CsCl (Pm-3m): calculated and measured properties

Longitudinal speed of sound
- calculated, PET-MAD-S 1.6 (machine-learned potential): 3.823 km/s
- calculated, LDA: 3.129 km/s
- calculated, PBE+D3(BJ): 2.793 km/s
- measured: 2.839 km/s (CsCl structure, polycrystal, derived from elastic constants and density, VRH average)
- measured: 2.82 km/s (CsCl type, 286 K, Hill average from single-crystal constants, ultrasonic pulse)
- measured: 2.809 km/s (CsCl type, 298 K, Hill average from single-crystal constants, ultrasonic pulse)

Band gap
- calculated, HSE06@PBE: 6.53 eV
- calculated, GW (G₀W₀@LDA): 7.79 eV
- calculated, PBE: 5.03 eV
- calculated, MS2: 5.86 eV
- calculated, r2SCAN: 5.78 eV
- calculated, PBEsol: 5.12 eV
- calculated, LDA: 4.97 eV
- calculated, PBE+D3(BJ): 5.14 eV
- calculated, GW (G₀W₀@PBE): 7.61 eV
- calculated, PBE+D4: 5.14 eV
- calculated, AM05: 5.35 eV
- measured: 8.3 eV (CsCl type, mostly low-temperature values)
- measured: 8.0 eV
- measured: 8.4 eV (approximate, exciton absorption not clearly separated, optical absorption)

Static dielectric constant
- calculated, LDA: 7.239
- calculated, PBE: 10.1
- measured: 7.2 (table mostly at 300 K)

Density
- calculated, LDA: 4.451 g/cm³
- measured: 3.97 g/cm³ (cubic)
- measured: 3.99 g/cm³ (CsCl type, 293 K, X-ray density)

Volume
- calculated, LDA: 31.41 Å³/atom
- calculated, MS2: 35.41 Å³/atom
- calculated, PET-MAD-S 1.6 (machine-learned potential): 35.46 Å³/atom
- calculated, PET-OMAD-S (machine-learned potential): 33.54 Å³/atom
- calculated, PBE+D4: 35.74 Å³/atom
- calculated, PET-OMat-S (machine-learned potential): 37.27 Å³/atom
- calculated, r2SCAN: 35.48 Å³/atom
- calculated, PET-OMat-S+D3(BJ) (machine-learned potential): 35.38 Å³/atom
- calculated, PBE: 36.99 Å³/atom
- calculated, PBE+D3(BJ): 35.95 Å³/atom
- calculated, AM05: 35.17 Å³/atom
- measured: 35.04 Å³/atom (diffraction)
- measured: 34.84 Å³/atom (diffraction)

Lattice constant a
- calculated, LDA: 3.975 Å
- measured: 4.123 Å
- measured: 4.11 Å (CsCl type, form stable below 445 C)
- measured: 4.12 Å (CsCl type, from d-spacing of (100), powder X-ray diffraction)
- measured: 4.121 Å (CsCl type, 298 K, X-ray diffraction)

C44
- calculated, LDA: 13.87 GPa
- calculated, PET-MAD-S 1.6 (machine-learned potential): 23.56 GPa
- calculated, PBE+D3(BJ): 7.81 GPa
- measured: 8.04 GPa (CsCl type, single crystal, 298 K, adiabatic)
- measured: 8.17 GPa (single crystal, 286 K)
- measured: 8.07 GPa (cubic, single crystal, 298 K)
- measured: 8 GPa (CsCl structure, single crystal, 298 K, adiabatic, ultrasonic)